Simulation summary

Q: What does r²SCAN give for Ca₂Co₂RuGe₅ (Ibam)?
A: The net magnetic moment μ is 0.00 μB/atom.

Task: estimate the r²SCAN+U result for MnB2O4 (C2221).
Answer: net magnetic moment μ 0.00 μB/atom

Q: What does GGA-PBEsol give for NiV₂O₆ (P2₁/c)?
A: The net magnetic moment μ is 0.00 μB/atom.

Task: estimate the r²SCAN result for LiNi₂SbO₆ (R3).
Answer: net magnetic moment μ 0.00 μB/atom

Q: What does r²SCAN give for WC (R3̄m)?
A: The net magnetic moment μ is 0.00 μB/atom.

Task: estimate the r²SCAN+D4 result for (SeO₂)(Cl₂)₂ (Fdd2).
Answer: net magnetic moment μ 0.00 μB/atom

Q: What does r²SCAN+rVV10 give for CoRe2O8 (C2/m)?
A: The net magnetic moment μ is 0.00 μB/atom.
In experiments on CoRe2O8 (P-3m1), the saturation moment per atom is 0.1818 μB (powder, 2 K, VSM M-H curve to 9 T).

Task: estimate the r²SCAN result for Fe₂HfN₂ (P3̄m1).
Answer: net magnetic moment μ 0.00 μB/atom